DFT results

Crystal  Symmetry  System  Method  Remark  Cell volume per atom [Å³ per atom]  measured
InLi2La  Fm-3m  at 0.5 GPa  PET-OMat-S (machine-learned potential)  -  22.3  -
Pd2Co5Ni  P3m1  +3% biaxial strain in the (0001) plane  MACE-MPA-0 (machine-learned potential)  -  12.7  -
LiKSe  P4/nmm  +0.8% uniaxial strain along [100]  r²SCAN+D3(BJ)  -  23.7  unstrained LiKSe (P4/nmm): volume = 24.62 Å³/atom (diffraction)
NbTi5O10  Amm2  -  MACE-MPA-0 (machine-learned potential)  -  12.0  -
monoclinic HfO2  -  -  PET-OMat-S (machine-learned potential)  -  11.7  volume = 11.53 Å³/atom (diffraction)
NbHfPb2O6  Fm-3m  -  PET-OMAD-S (machine-learned potential)  -  13.5  -
VTa3O10  Pmm2  -  PBE  -  12.4  -
rhodochrosite (MnCO3)  R-3c  -  PBE+U  not the ground state  10.7  volume = 10.29 Å³/atom (295 K, diffraction)
TaPb2AlO6  Pmm2  -  PBEsol  -  12.2  -
LaFeAl2O6  R32  -  PBE  not the ground state  10.4  -
ordered PdSe0.5Te0.5  P-6m2  +2% biaxial strain in the (11-20) plane  PBE  -  20.6  -
AlGaPAs  R3m  -0.5% biaxial strain in the (11-20) plane  PBEsol  -  21.4  -
GaBNSb  R3m  at 9 GPa  PBEsol  -  14.0  -
ordered Sn0.75Ge0.25O2  P2/m  -  PBE+D3  -  13.4  -
Co2PCl  R3m  -  LDA  doubtful: it relaxed to a cell whose proportions differ from the given one's by over 8%  15.0  -
CdFeO2  Pmmm  -  PBE  -  12.1  -